Computed values

## Hf4C3Si [P6_3/mmc]
PET-MAD-S 1.6 (machine-learned potential) results
stiffness matrix element C44: 143.2 GPa
ν_H: 0.228
longitudinal sound velocity v_l (polycrystalline): 5.489 km s⁻¹
transverse acoustic velocity v_T in polycrystalline form: 3.259 km s⁻¹
Debye temperature from elastic constants: 445.4 K

## W4S3Se4Te [Cm], +1.6% uniaxial strain along [010]
rev-vdW-DF2 results
directionally averaged hole effective mass (harmonic mean): 0.882 m₀
strain energy: 2.854 meV/atom
σ_uniaxial (tensile > 0): 2.840 GPa

## Ge3Si [R3m], +3.6% shear strain between [0001] and [11-20]
PBEsol results
lowest zone-center optical phonon frequency (negative if imaginary): 64.19 cm⁻¹

## HfTiO4 (hafnium titanate) [P2_1/c], +2% uniaxial strain along [100]
PET-MAD-S 1.6 (machine-learned potential) results
lowest zone-center optical phonon frequency (negative if imaginary): -153.6 cm⁻¹

## La4BiSb3 [Pm-3m], -1.5% uniaxial strain along [001]
r2SCAN results
volume: 35.3 Å^3/atom

## VZn2Al [P4/mmm], -1% biaxial strain in the (100) plane
LDA results
density of states within about 0.2 eV of the Fermi energy: 0.312 states/eV per atom
mean Fermi speed: 4.631 10⁵ m/s
strain energy: 2.289 meV/atom
mean biaxial stress (tension positive): -2.945 GPa

## Co2Ag3Cu11 [P3m1], -1.6% uniaxial strain along [0001]
LDA results
volume: 11.9 Å^3/atom

## La2MgTl [Fm-3m]
SCAN results
density of states within about 0.2 eV of the Fermi energy: 0.904 states/eV per atom
mean Fermi speed: 2.210 10⁵ m/s

## ZrSiO4 (zirconium silicate) [F-43m]
PBE results
mass per unit volume: 2.135 g cm⁻³
mean nearest-neighbour (NN) spacing: 1.695 Å
unit cell dimension a: 8.293 Å
mean Zr-site bond distance (CN = 4): 1.947 Å
experiment: ZrSiO4 (zircon, I41/amd): density = 4.6 g/cm³ (pycnometry)

## SnNbO3 [Pm-3m]
MACE-MPA-0 (machine-learned potential) results
G_H: 44.82 GPa
VRH Young's modulus: 124.7 GPa
stiffness matrix element C11: 283.2 GPa
stiffness matrix element C12: 144.3 GPa
stiffness matrix element C44: 33.19 GPa
ν_H: 0.391

## CoNi3Cu8 [Pm-3m]
PBEsol results
density of states within about 0.4 eV of the Fermi energy: 0.912 states/eV per atom
spin polarization near E_F: -29.96 %
highest spin magnetic moment among all atomic sites: 1.557 μB

## GaAlN2 [Pmn21]
LDA results
directionally averaged hole effective mass (harmonic mean): 0.614 m₀

## cubic perovskite sodium tantalate, +2% biaxial strain in the (001) plane
GW (G0W0 from PBE) results
calculated energy gap: 3.41 eV
experiment: unstrained NaTaO3 (orthorhombic, Pnma): band gap = 4.1 eV (direct)

## Heusler MnCo2Si
PBE results
Debye temperature from elastic constants: 569.0 K
experiment: Debye temperature = 520 K (calorimetric, low-temperature specific heat)

## cubic perovskite yttrium orthoaluminate [Pm-3m]
PBEsol results
conduction-band effective mass: 0.45 m₀

## SiGe [P3m1]
LDA results
volume: 20.9 Å^3/atom

## In7GaZrSe7 [P3m1]
vdW-DF-C09 results
density of states within about 0.4 eV of the Fermi energy: 0.370 states/eV per atom

## MnCuCd2 [P4/mmm], +2.4% biaxial strain in the (001) plane, other dimensions held
PBEsol results
density of states within about 0.2 eV of the Fermi energy: 0.619 states/eV per atom
spin polarization near E_F: -51.45 %
highest spin magnetic moment among all atomic sites: 3.894 μB

## C15 ZrZn2 [Fd-3m]
rev-vdW-DF2 results
density of states within about 0.2 eV of the Fermi energy: 1.243 states/eV per atom

## KCd4P3 [R-3m], -1.5% biaxial strain in the (0001) plane
PBEsol results
remark: without LO-TO splitting
ω_max(Γ): 279 cm⁻¹

## HfVSi4 [Amm2], +2.25% shear strain between [100] and [010]
PBEsol results
density of states within about 0.2 eV of the Fermi energy: 0.579 states/eV per atom
strain energy: 2.517 meV/atom
shear stress: 2.503 GPa

## Cd3Zn3S5Te [P3m1]
PET-OMat-S (machine-learned potential) results
bulk modulus B_0: 54 GPa

## CoCuAl2 [Fm-3m]
PET-OMat-S (machine-learned potential) results
G_H: 61.29 GPa
VRH Young's modulus: 161.2 GPa
stiffness matrix element C11: 180.0 GPa
stiffness matrix element C12: 127.4 GPa
stiffness matrix element C44: 106.8 GPa
ν_H: 0.315

## GeSiS4 [I-4]
PBEsol results
total (electronic + ionic) dielectric constant: 8.6

## LiPO2 [P4mm]
r2SCAN results
calculated energy gap: 0.92 eV

## TaCo2 [Fd-3m], +1% biaxial strain in the (111) plane
LDA results
magnetization M: 0.16 μB per atom

## TiP-type zirconium monoarsenide
LDA results
density of states within about 0.2 eV of the Fermi energy: 0.303 states/eV per atom

## Mg6LuSc [P-6m2]
PET-OMAD-S (machine-learned potential) results
volume: 22.9 Å^3/atom

## WCrO6 [Cmm2], +5.4% shear strain between [010] and [001]
PBEsol results
conduction-band effective mass: 0.92 m₀

## Mo2CoNi [Pmmm]
WC results
calculated energy gap: 0.00 eV

## AgGaSeTe [Fmmm]
MACE-MPA-0 (machine-learned potential) results
E_form: -0.20 eV atom⁻¹

## zincblende aluminum phosphide [F-43m], +1.5% shear strain between [110] and [001]
PBE+D3 results
calculated energy gap: 1.60 eV
experiment: unstrained AlP (F-43m): band gap = 2.52 eV